Calculated properties

formula	symmetry	system	functional	remark	result	expt.
Zn<sub>3</sub>Li<sub>2</sub>NaP<sub>3</sub>	P3m1, trigonal	no spin	r2SCAN+rVV10	-	calculated density 3.63 g/cm^3; cohesive energy (E<sub>coh</sub>) 2.66 eV per atom	-
SnAg<sub>2</sub>BaS<sub>4</sub>	I222, orthorhombic	-	r2SCAN meta-GGA	-	mean atomic volume 25.4 Å³/atom	volume = 24.78 Å³/atom (diffraction)
Na<sub>4</sub>MgC<sub>4</sub>N<sub>4</sub>	I4mm, tetragonal	-	HSE06 hybrid DFT	-	theoretical E<sub>g</sub> 5.70 eV	-
V<sub>2</sub>OsO<sub>6</sub>	P4<sub>2</sub>/mnm, tetragonal	-	r2SCAN+U	-	formation enthalpy -2.03 eV per atom	-
SnSi<sub>3</sub>S<sub>8</sub>	I-4, tetragonal	-	r2SCAN+rVV10	-	calculated density 2.61 g/cm^3; cohesive energy (E<sub>coh</sub>) 4.20 eV per atom	-
RuCrSr<sub>2</sub>O<sub>6</sub>	R-3, rhombohedral	double counting: following, kelvin: 600	PBEsol+DMFT at 600 K	-	magnetic-ion share of the DOS at whichever edge of that gap has the smaller share 39 %	-
CuMn2InTe4	I-42m	-	r2SCAN linear response, mean field	-	molecular-field Néel point from a linear-response calculation 221 K	-
Mo<sub>2</sub>W<sub>11</sub>C<sub>13</sub>	P-6m2, hexagonal	-	r2SCAN meta-GGA	-	calculated density 14.55 g/cm^3; energy relative to competing phases 1 meV per atom; cohesive energy (E<sub>coh</sub>) 7.79 eV per atom; DOS at the Fermi level 0.14 per eV per atom	-
CrLiF<sub>3</sub>	Cmmm, orthorhombic	-	r2SCAN meta-GGA	-	formation enthalpy -2.39 eV per atom	-
NiPmO<sub>3</sub>	Imma, orthorhombic	-	r2SCAN+U	-	formation enthalpy -2.45 eV per atom	-
MnRb<sub>2</sub>F<sub>5</sub>	I4mm, tetragonal	-	r2SCAN+U	-	maximum magnetic moment on an individual atom 3.19 μ_B; magnetic polarization J 0.30 T; ferromagnetic stabilization energy relative to the lowest competing magnetic order 0.0 meV per magnetic atom	MnRb2F5 (P4/mmm): ordered moment = 3.3 μB (for Mn, give or take 0.1, by neutron diffraction, on a powder)
Ag<sub>2</sub>B<sub>3</sub>AsS<sub>8</sub>	P-4, tetragonal	-	HSE06 hybrid DFT	-	theoretical E<sub>g</sub> 1.63 eV	-
Ru<sub>4</sub>Nb<sub>2</sub>TiHf	P4/mmm, tetragonal	-	GGA-PBE	-	bulk modulus B<sub>0</sub> 220 GPa	-
OsTbB<sub>2</sub>	Pnma, orthorhombic	-	GGA-PBE	4f moments left out	net magnetization 0.00 μ_B/atom	-
MgPb5	C2/m	-	r2SCAN meta-GGA	-	mean atomic volume 29.8 Å³/atom	-
NiAs-type SnPt	P6<sub>3</sub>/mmc, hexagonal	-	GGA-PBE	-	calculated density 12.47 g/cm^3; energy relative to competing phases -91 meV per atom; cohesive energy (E<sub>coh</sub>) 4.92 eV per atom; DOS at the Fermi level 0.38 per eV per atom	density = 13.18 g/cm³ (niggliite, nickeline group)